## Ba₃LaCr₂O₈ (Amm2)
r²SCAN results
magnetic moment per atom: 0.07 Bohr magnetons per atom

## Mg2SnPF3 (P4/mmm)
LDA results
DOS within ~0.2 eV of EF: 0.121 states/eV per atom

## BiMnSe₃ (C2/m)
rev-vdW-DF2 results
volumetric mass density: 6.744 g/cm^3
average nearest-neighbor distance: 2.554 Å
a: 6.748 Å
lattice parameter b: 11.56 Å
unit-cell parameter c: 6.684 Å
angle between the a and c axes of the conventional cell: 108.8 deg

## Nb₆RhPt (P4/mmm)
PBEsol results
cell volume per atom: 16.7 Å³ per atom

## Zn₂PF (P-6m2)
PBE+D3(BJ) results
cell volume per atom: 16.7 Å³ per atom

## ordered Ga₀.₅Al₀.₅As₀.₅Sb₀.₅ (Pmm2)
PBEsol results
a: 4.173 Å
lattice parameter b: 4.175 Å
unit-cell parameter c: 5.905 Å
volumetric mass density: 4.735 g/cm^3
average nearest-neighbor distance: 2.524 Å

## FeNi3Si8 (Cmmm)
PBEsol results
volumetric mass density: 4.950 g/cm^3
average nearest-neighbor distance: 2.292 Å
a: 7.583 Å
lattice parameter b: 10.70 Å
unit-cell parameter c: 3.776 Å
average Fe-site bond length (8 nearest neighbors): 2.281 Å

## SnGe2Si3N8 (Pm)
r²SCAN results
remark: without LO-TO splitting
highest optical phonon frequency at Γ: 1047 cm^-1

## sodium yttrium tetrafluoride (R-3m)
PBEsol results
remark: doubtful
mh* (harmonic average over directions): 2.132 m₀

## ordered Zr₀.₂Ti₀.₈N (R-3m), under biaxial strain of +1.6% in the (0001) plane
r²SCAN results
DOS within ~0.2 eV of EF: 0.386 states/eV per atom

## TiSiO4 (Cmmm)
LDA results
cell volume per atom: 8.9 Å³ per atom

## TaMnSi (Ima2)
PBE results
formation enthalpy: -0.56 eV per atom

## ordered ZnS₀.₅Se₀.₅ (P-4m2), under biaxial strain of -0.75% in the (110) plane
PBE results
cell volume per atom: 21.7 Å³ per atom

## ordered AlP₀.₂As₀.₄Sb₀.₄ (R3m)
r²SCAN results
electron effective mass: 0.36 m₀

## Pb₆S₃SeTe₂ (P3m1)
PBEsol results
cell volume per atom: 35.5 Å³ per atom

## VZn3 (Pm-3m), -4.5% biaxial strain in the (001) plane
WC results
cell volume per atom: 12.5 Å³ per atom
experiment: unstrained VZn3 (Pm-3m): volume 14.24 Å³/atom (diffraction)

## Pt2Ni2GeSi3 (Pm), +1.5% uniaxial strain along [100]
r²SCAN results
theoretical energy gap: 0.00 eV

## Pt₂NiCu₉ (P4/mmm), under biaxial strain of -1% in the (110) plane
PW91 results
remark: doubtful
DOS within ~0.4 eV of EF: 0.457 states/eV per atom

## beta-trimagnesium diarsenide
PBE results
cell volume per atom: 21.9 Å³ per atom
experiment: Mg3As2 (Pn-3m): volume 22.70 Å³/atom (diffraction)

## Na2Ti2Sb2O (I4/mmm), +1.2% biaxial strain in the (001) plane
PBE results
a: 4.198 Å
unit-cell parameter c: 16.66 Å
volumetric mass density: 4.539 g/cm^3
average nearest-neighbor distance: 2.595 Å
smallest first-neighbour distance of antimony: 2.908 Å
maximum distance from Sb to its first-shell neighbors: 3.586 Å
experiment: unstrained Na2Ti2Sb2O (anti-K2NiF4 type, I4/mmm): a = 4.16, c = 16.558 Å (150 K, powder neutron diffraction)

## GeSSe (P3m1)
LDA results
single-crystal elastic constant C44: 13.36 GPa
Poisson's ratio (Hill): 0.346

## ditantalum pentoxide (Cm), sheared by +1.5% between the [010] and [001] axes
r²SCAN results
electron effective mass: 2.33 m₀

## IrCu2Al3 (Cmmm), +3.6% biaxial strain in the (001) plane
r2SCAN+rVV10 results
DOS within ~0.2 eV of EF: 0.271 states/eV per atom

## Zr2HfCN2 (P3m1)
PET-OMAD-S (machine-learned potential) results
remark: without LO-TO splitting
highest optical phonon frequency at Γ: 600 cm^-1